First-principles data

| crystal | space group | case | theory | remark | theoretical electronic band gap [eV] | measured |
|---|---|---|---|---|---|---|
| ordered Cd0.5Hg0.5S | P3m1 | lattice fixed to that of CdHgSe2 | HSE06+D3(BJ) | - | 1.0 | - |
| ordered Ga0.4Al0.6Sb | C2 | - | HSE06@PBE | - | 1.4 | - |
| I1 Mg1 P1 Zn1 | - | freestanding sheet, in-plane uniaxial ε = +3%, ⊥ shortest lattice translation | LDA | - | 0.8 | - |
| Ge1 I3 Tl1 | R3m | -0.8% axial strain in the [0001] direction | HSE06@PBE | - | 1.3 | - |
| ordered NaCl0.5Br0.5 | R-3m | +2% isotropic strain within the (10-10) plane | PBE0@PBE | - | 5.9 | - |
| F5 Ge2 O1 | C2/m | - | HSE06 | - | 4.6 | - |
| Ag2 Bi1 Ga1 O4 | P-3m1 | - | mBJ | - | 1.6 | - |
| As1 Li1 Se2 | Cm | - | HSE06@PBE | - | 0.8 | As1 Li1 Se2 (Cc): band gap = 1.11 eV (powder) |
| ordered GeSe0.5Te0.5 | Cm | +2% isotropic strain within the (010) plane | GLLB-SC | - | 0.8 | - |
| ordered Ge0.5Si0.5O2 | Ima2 | under 3 GPa pressure | PBEsol | - | 4.3 | - |
| YTaO4 (yttrium orthotantalate) | Cmmm | - | GW (G0W0 from PBEsol) | - | 4.3 | YTaO4 (phase not stated): optical gap = 5.1 eV (absorbance spectrum) |
| hexagonal diamond elemental silicon | P63/mmc | under uniaxial strain of +2.4% in the [1-100] direction, other dimensions fixed | PBE | - | 0.3 | unstrained Si (4-layer polytype, P63/mmc): band gap = 1.2 eV (optical transmission) |
| Al1 B2 N3 | Cmcm | - | rev-vdW-DF2 | - | 3.2 | - |
| Cr3 N4 Zr1 | R-3m | - | PBE | - | 0.0 | - |
| KLaSn2O6 | P4/mmm | - | PBE | - | 1.6 | - |
| EuScAl8 | C2/m | -1.5% uniaxial strain along [010] | LDA | - | 0.0 | - |
| clinopyroxene calcium magnesium disilicate | - | -1% isotropic strain within the (001) plane | mBJ | - | 7.4 | - |
| Br1 F1 Mg1 | P63/mmc | -1.2% axial strain in the [1-100] direction | HSE06 | - | 5.2 | - |
| rocksalt indium mononitride | - | lattice fixed to that of HfN | SCAN | - | 1.1 | unstrained InN (phase not stated): band gap = 0.7 eV (typical value) |
| B1 N2 Sc1 | Pmm2 | - | TPSS | - | 0.4 | - |
| Cl6 Cr1 K3 Na1 | R-3m | under 8 GPa pressure | LAK | - | 0.0 | - |
| Pd3 Pt5 Si8 | Pm | under 3 GPa pressure | PBEsol | - | 0.0 | - |
| ordered BaZr0.5Ti0.5S3 | P-3m1 | -1.2% isotropic strain within the (11-20) plane | PBE0 | - | 0.7 | - |
| Ni1 O6 Ti2 Zn1 | R3 | -3% axial strain in the [1-100] direction | r2SCAN0 | - | 5.4 | - |
| NbWSe2Te2 | P3m1 | +3% biaxial strain in the (0001) plane, other dimensions held | r2SCAN+rVV10 | - | 0.0 | - |
| Ge2 Hf1 O6 Sn1 | I4mm | under 6 GPa pressure | SCAN | - | 1.9 | - |
| Ag3 Ni2 Sr1 | P6/mmm | -1% isotropic strain within the (0001) plane | LDA | - | 0.0 | - |
| ordered Zr0.5Ti0.5Cl4 | P2 | +1.5% isotropic strain within the (001) plane | GW (G0W0 from PBE) | - | 5.0 | - |
| CuPt-ordered In0.5Ga0.5Sb | - | +1.5% isotropic strain within the (0001) plane | PBE+D3(BJ) | doubtful: so small a gap may close between the k-points | 0.0 | unstrained In0.5Ga0.5Sb (alloy, F-43m): band gap = 0.34 eV |
| 4H-carborundum | - | initial space group P63mc | PBE0+D3(BJ)-ATM | - | 3.9 | band gap = 3.26 eV (4H, 300 K) |
| RbAuO2 | Cmcm | +2.4% biaxial strain in the (001) plane, other dimensions held | revPBE | - | 1.3 | - |
| Al1 Ga1 In1 Sb3 | P3m1 | +1.5% isotropic strain within the (0001) plane | LDA | - | 0.0 | - |